crystal & space group & system & theory & remark & cell volume per atom [Å³/atom] & measured \\
\hline
double perovskite BaLaMn2O6 & - & magnetic ordering: ferromagnetic & PBE & - & 12 & - \\
Ti4CN3 & Pmmm & - & PBEsol & - & 9 & - \\
B5NP4 & R3m & - & GFN1-xTB (tight binding) & - & 11 & - \\
Sr3HfSn2O9 & P4/mmm & - & PBEsol & - & 14 & - \\
CoAs6Te2 & P-62m, no. 189 & - & PET-OMat-S (machine-learned potential) & - & 22 & - \\
ordered AlSb0.25As0.5P0.25 & P-42m, no. 111 & - & LDA & - & 23 & - \\
skutterudite EuOs4Sb12 & - & +3% [111] uniaxial strain & CHGNet 0.3.0 (machine-learned potential) & - & 25 & - \\
PbGeCSi & R3m, no. 160 & under an applied pressure of 4 GPa & revPBE & - & 18 & - \\
inverse spinel magnesium gallate & Imma, no. 74 & - & PBE & - & 11 & - \\
Sr2Mn2O5 (strontium manganese oxide) & Pbam, no. 55 & (010) in-plane biaxial strain of -1.5% & PBEsol & not the ground state & 12 & unstrained Sr2Mn2O5 (Pbam): volume = 12.58 Å³/atom (diffraction) \\
ordered Sn0.5Si1.5GeC & Cm, no. 8 & (001) in-plane biaxial strain of -0.5% & PET-OMat-S (machine-learned potential) & - & 17 & - \\
Ho2Mn12P7 (holmium manganese phosphide) & P-6, no. 174 & - & PBE & - & 13 & - \\